Calculated properties

[GGA-PBEsol] FeEu2H6 in Fm-3m, +0.5% biaxial strain in the (001) plane (remark: without LO-TO splitting): ω_max(Γ) = 1599 cm^-1
[HSE] InAl3N2As2 in P3m1, at 5 GPa (remark: without LO-TO splitting): ω_max(Γ) = 731 cm^-1
[GGA-PBEsol] Hg3S2Se in Cmc21 (remark: without LO-TO splitting): ω_max(Γ) = 275 cm^-1
[GGA-PBEsol] Fe2CoSi in F-43m, on the lattice of Fe2CoGe (remark: without LO-TO splitting): ω_max(Γ) = 305 cm^-1
[GGA-PBEsol] ordered Rb2S0.5Se0.5 in P4/mmm (remark: without LO-TO splitting): ω_max(Γ) = 157 cm^-1
[r²SCAN] Heusler Co2MnGa in Fm-3m, +2% biaxial strain in the (111) plane, other dimensions held (remark: without LO-TO splitting): ω_max(Γ) = 272 cm^-1; vs measured: Co2MnGa (Fm-3m): highest zone-centre phonon 260 cm⁻¹ (film, room-temperature infrared reflectance and transmittance)
[GGA-PBEsol] AgCsAsCl6 in C2, +1% uniaxial strain along [001], other dimensions held (remark: without LO-TO splitting): ω_max(Γ) = 286 cm^-1
[r²SCAN] Ni2Co in I4/mmm, +1% biaxial strain in the (001) plane, other dimensions held (remark: without LO-TO splitting): ω_max(Γ) = 279 cm^-1
[GGA-PBEsol] tetragonal GaAgS2, -0.75% uniaxial strain along [001] (remark: without LO-TO splitting): ω_max(Γ) = 353 cm^-1; vs measured: unstrained GaAgS2 (I-42d): highest zone-centre phonon 368 cm⁻¹ (a transverse E mode)
[r²SCAN] Ga2Rh3Nb in P4/mmm (remark: without LO-TO splitting): ω_max(Γ) = 243 cm^-1
[DFT-LDA] CuRbS in P63/mmc (remark: without LO-TO splitting): ω_max(Γ) = 269 cm^-1
[r²SCAN] ordered ZnS0.5Te0.5 in R3m (remark: without LO-TO splitting): ω_max(Γ) = 326 cm^-1
[PET-OMAD-S (machine-learned potential)] CuNiMg2 in Fm-3m (remark: without LO-TO splitting): ω_max(Γ) = 304 cm^-1
[GGA-PBEsol] Zn5CdS4Se2 in P3m1 (remark: without LO-TO splitting): ω_max(Γ) = 332 cm^-1
[SevenNet-l3i5 (machine-learned potential)] Ca6Bi3IBr2 in C2/m (remark: without LO-TO splitting): ω_max(Γ) = 187 cm^-1
[GFN1-xTB (tight binding)] In4As3Bi in P-43m (remark: without LO-TO splitting): ω_max(Γ) = 201 cm^-1
[PET-OMAD-S (machine-learned potential)] AgMgP in P4/nmm (remark: without LO-TO splitting): ω_max(Γ) = 325 cm^-1
[r²SCAN] ordered Hg0.75Mg0.25Se0.5Te0.5 in R3m (remark: without LO-TO splitting): ω_max(Γ) = 244 cm^-1
[r²SCAN] Tl4CdSb4Te in R3m, on the lattice of CdTl4Sb4Se (remark: without LO-TO splitting): ω_max(Γ) = 164 cm^-1
[GGA-PBEsol] GaAl5As6 in Pmm2 (remark: without LO-TO splitting): ω_max(Γ) = 378 cm^-1
[HSE12] GaFe in Cmcm (remark: not the ground state; without LO-TO splitting): ω_max(Γ) = 274 cm^-1
[GGA-PBEsol] ZrHf2CN2 in P3m1, +3% uniaxial strain along [11-20] (remark: without LO-TO splitting): ω_max(Γ) = 611 cm^-1
[r²SCAN] AuCs3Br2 in I4/mmm, on the lattice of Cs3AuI2 (remark: without LO-TO splitting): ω_max(Γ) = 65 cm^-1
[PET-OMAD-S (machine-learned potential)] ordered Ba0.25Ca0.75ZnGe in C2/m, -2.4% uniaxial strain along [001] (remark: without LO-TO splitting): ω_max(Γ) = 248 cm^-1
[GGA-PBEsol] ordered Mg2.5Cd0.5Pt2Au in I4/mmm, at 5 GPa (remark: without LO-TO splitting): ω_max(Γ) = 336 cm^-1
[GGA-PBEsol] CuMgO2 in Cmme, +1.5% uniaxial strain along [010] (remark: without LO-TO splitting): ω_max(Γ) = 518 cm^-1
[r²SCAN] ZrCaSb2 in R3m (remark: without LO-TO splitting): ω_max(Γ) = 200 cm^-1
[DFT-LDA] Y2SSe2 in R-3m, on the lattice of Bi2SSe2 (remark: without LO-TO splitting): ω_max(Γ) = 256 cm^-1
[GGA-PBEsol] B2 HfCo (remark: not the ground state; without LO-TO splitting): ω_max(Γ) = 173 cm^-1
[GGA-PBEsol] vacancy-ordered double perovskite SnRb2Br6 in Fm-3m, +2.25% biaxial strain in the (001) plane (remark: without LO-TO splitting): ω_max(Γ) = 214 cm^-1
[HSE] Zn3AgKO4 in Cm, +2.4% biaxial strain in the (010) plane, other dimensions held (remark: without LO-TO splitting): ω_max(Γ) = 567 cm^-1
[r²SCAN] VLiNaKS4 in I-4 (remark: without LO-TO splitting): ω_max(Γ) = 471 cm^-1